Q: What does LAK give for TaTiS₂Se₂ [P6̄m2, #187]?
A: The density of states within about 0.2 eV of the Fermi level is 0.413 states/eV per atom.

Task: estimate the r²SCAN result for TaGe [F-43m].
Answer: density of states within about 0.2 eV of the Fermi level 0.699 states/eV per atom and mean Fermi velocity 4.257 10⁵ m/s

Task: estimate the r²SCAN+SOC result for NbWAl6 [P4/mmm] (at 12 GPa).
Answer: density of states within about 0.2 eV of the Fermi level 0.362 states/eV per atom

Q: What does rev-vdW-DF2 give for NiIrCl₆ [C2, #5] (uniaxially strained by -4.5% along [100])?
A: The density of states within about 0.2 eV of the Fermi level is 0.635 states/eV per atom, the spin polarisation near the Fermi level is 83.88 % and the largest spin moment on one atom is 1.011 μB.

Q: What does LDA give for TiReSe₄ [P6̄m2, #187]?
A: The density of states within about 0.2 eV of the Fermi level is 0.751 states/eV per atom and the largest spin moment on one atom is 0.000 μB.

Q: What does r²SCAN give for SrZn₂Sb₂ [P3̄m1, #164] (uniaxially strained by +1.5% along [112̄0]) (remark: doubtful)?
A: The density of states within about 0.2 eV of the Fermi level is 0.022 states/eV per atom.

Q: What does PBE give for SnGe₇ [Cm, #8] (biaxially strained by +2% in the (001) plane)?
A: The density of states within about 0.2 eV of the Fermi level is 0.061 states/eV per atom, the energy relative to the unstrained cell is 6.770 meV/atom and the mean in-plane stress, positive in tension is 2.033 GPa.

Task: estimate the r²SCAN+rVV10 result for Zr₂InC MAX phase (biaxially strained by -1.5% in the (0001) plane).
Answer: density of states within about 0.2 eV of the Fermi level 0.257 states/eV per atom

Q: What does LDA give for Cu₃GaN [Pm3̄m, #221]?
A: The density of states within about 0.2 eV of the Fermi level is 0.369 states/eV per atom.

Q: What does PBEsol give for NbWCo₄ [F4̄3m, #216]?
A: The density of states within about 0.2 eV of the Fermi level is 1.684 states/eV per atom, the spin polarisation near the Fermi level is -7.46 % and the largest spin moment on one atom is 0.196 μB.

Q: What does LDA give for D023 ZrAl3 [I4/mmm] (at 10 GPa)?
A: The density of states within about 0.2 eV of the Fermi level is 0.245 states/eV per atom.

Q: What does rVV10 give for WSnSe4 [P3m1] (on the lattice of WSnS4)?
A: The density of states within about 0.2 eV of the Fermi level is 0.264 states/eV per atom.

Task: estimate the PW91 result for Cs₂AgInI₆ [P4/mmm, #123].
Answer: density of states within about 0.2 eV of the Fermi level 0.147 states/eV per atom

Q: What does optB88-vdW give for L12 CrPt₃?
A: The density of states within about 0.2 eV of the Fermi level is 1.318 states/eV per atom, the spin polarisation near the Fermi level is 55.10 % and the largest spin moment on one atom is 2.786 μB.
Measurements on it find an ordered moment of 2.22 μB (for Cr, 300 K, ordered alloy).

Q: What does rev-vdW-DF2 give for Ti2PtSe2Te4 [P3m1] (-1.5% uniaxial strain along [11-20])?
A: The density of states within about 0.2 eV of the Fermi level is 0.500 states/eV per atom, the energy relative to the unstrained cell is 1.035 meV/atom and the uniaxial stress, positive in tension is -0.919 GPa.

Task: estimate the PBEsol+U result for Ti₄InAlO₂ [P6̄m2, #187] (biaxially strained by +0.8% in the (101̄0) plane).
Answer: density of states within about 0.2 eV of the Fermi level 0.667 states/eV per atom

Q: What does LDA give for In2NP [P-6m2] (remark: doubtful)?
A: The density of states within about 0.2 eV of the Fermi level is 0.201 states/eV per atom.

Q: What does PW91 give for Si [Pm-3m] (+2% biaxial strain in the (111) plane)?
A: The density of states within about 0.2 eV of the Fermi level is 0.446 states/eV per atom and the mean Fermi velocity is 12.52 10⁵ m/s.

Task: estimate the PBE+D3 result for SnGe [R3m, #160].
Answer: density of states within about 0.2 eV of the Fermi level 0.112 states/eV per atom

Task: estimate the vdW-DF-C09 result for Sr2RuSnO6 [I4/m] (+1.2% uniaxial strain along [100]) (remark: not the ground state).
Answer: density of states within about 0.2 eV of the Fermi level 0.439 states/eV per atom, spin polarisation near the Fermi level -98.87 % and largest spin moment on one atom 1.349 μB

Q: What does LDA give for CoPdCuIn [F4̄3m, #216] (remark: doubtful)?
A: The density of states within about 0.2 eV of the Fermi level is 1.075 states/eV per atom, the spin polarisation near the Fermi level is -51.05 % and the largest spin moment on one atom is 0.652 μB.

Task: estimate the PBE result for Ir.
Answer: density of states within about 0.2 eV of the Fermi level 0.947 states/eV per atom, mean Fermi velocity 7.669 10⁵ m/s, shear modulus (Hill average) 222.6 GPa, Young's modulus (Hill average) 551.2 GPa, elastic constant C11 588.4 GPa and elastic constant C12 232.2 GPa
Measurements on Ir (Fm-3m) find a shear modulus of 210 GPa (fcc), a Young's modulus of 517 GPa (polycrystal, annealed), a C11 of 600 GPa (fcc, 298 K, adiabatic) and a C12 of 242 GPa (single crystal, 300 K).

Q: What does vdW-DF-cx give for cubic Laves phase ZrMo₂ (biaxially strained by +1.6% in the (001) plane)?
A: The density of states within about 0.2 eV of the Fermi level is 0.562 states/eV per atom, the energy relative to the unstrained cell is 6.794 meV/atom and the mean in-plane stress, positive in tension is 3.700 GPa.

Q: What does r²SCAN give for TiW₂Se₆ [R3̄, #148]?
A: The density of states within about 0.2 eV of the Fermi level is 0.391 states/eV per atom.

Q: What does PBE give for TiWGe [P-62m] (at 6 GPa)?
A: The density of states within about 0.2 eV of the Fermi level is 0.870 states/eV per atom.

Task: estimate the r²SCAN result for Nb₃Mo₃Al₂ [Pmm2, #25] (uniaxially strained by -0.8% along [100]).
Answer: density of states within about 0.2 eV of the Fermi level 0.863 states/eV per atom, energy relative to the unstrained cell 0.996 meV/atom and uniaxial stress, positive in tension -2.366 GPa

Task: estimate the PBE result for C15 ScAl2 [Fd-3m] (-0.75% uniaxial strain along [111]).
Answer: density of states within about 0.2 eV of the Fermi level 0.608 states/eV per atom, energy relative to the unstrained cell 0.515 meV/atom and uniaxial stress, positive in tension -1.188 GPa

Q: What does PBE give for Sb₂RuFeO₆ [C2/m, #12] (at 5 GPa)?
A: The density of states within about 0.2 eV of the Fermi level is 0.618 states/eV per atom and the spin polarisation near the Fermi level is -40.30 %.

Task: estimate the r²SCAN+rVV10 result for Mg4Bi2Se [P4/mmm].
Answer: density of states within about 0.2 eV of the Fermi level 0.351 states/eV per atom

Task: estimate the vdW-DF-cx result for ZnGePAs [R3m, #160].
Answer: density of states within about 0.2 eV of the Fermi level 0.224 states/eV per atom and mean Fermi velocity 4.392 10⁵ m/s

Task: estimate the WC result for B2 ScRu [Pm-3m].
Answer: density of states within about 0.2 eV of the Fermi level 0.890 states/eV per atom and mean Fermi velocity 5.350 10⁵ m/s

Task: estimate the TPSS result for MoNb2CN2 [P-6m2].
Answer: density of states within about 0.2 eV of the Fermi level 0.310 states/eV per atom